DFT results

[HSE06+D3, on the crystal relaxed again in that] rhombohedral bismuth (space group #166) (remark: relaxed again to a volume 8% smaller than its ground state's): B0 = 46 GPa; vs experiment: bulk modulus 30.973 GPa (298 K, isothermal)
[G₀W₀@HSE06] NaB15 (space group #74), on the HSE06 structure: calculated direct gap Eg^dir = 0.87 eV
[HSE] layered LiVO2: calculated direct gap Eg^dir = 3.04 eV
[optB86b-vdW] crocoite (lead chromate): calculated direct gap Eg^dir = 1.88 eV; vs experiment: band gap 2.3 eV (monazite, monoclinic P21/n, optical absorption)
[PBE0] K2SO4 (space group Pnma) (remark: the highest polar mode's): TO phonon wavenumber at the Brillouin zone centre = 1184 1/cm
[BLYP] barite-type lead sulfate: optical dielectric constant = 3.46
[BLYP] Cs2SnP2Se6 (space group #14): unit-cell parameter a = 10.873 Å, unit-cell edge length b = 13.968 Å, unit cell dimension c = 11.948 Å, crystallographic angle β = 94.30 deg
[HSE] geikielite (MgTiO3) (space group R-3), on the r2SCAN structure: calculated direct gap Eg^dir = 5.33 eV; vs experiment: band gap 3.7 eV (298 K)
[revPBE+D3] CsCl-type CsBr (space group Pm-3m) (remark: of the electrons alone, at long wavelengths): RI = 1.71, double refraction = 0.000; vs experiment: refractive index 1.6984 (at 589.3 nm)
[B3LYP] C14 HfAl2 (space group #194): unit-cell parameter a = 5.263 Å, unit cell dimension c = 8.740 Å; vs experiment: a = 5.23, c = 8.651 Å (Zn2Mg type)
[vdW-DF3-opt2] Mn2ZnAs2 (space group #164): cell volume per atom = 17.4 Å³ per atom; vs experiment: volume 19.13 Å³/atom (diffraction)
[LDA] lead metasilicate (space group #13): formation energy from the elements = -2.45 eV atom⁻¹; vs experiment: formation enthalpy -1146 kJ/mol (monoclinic)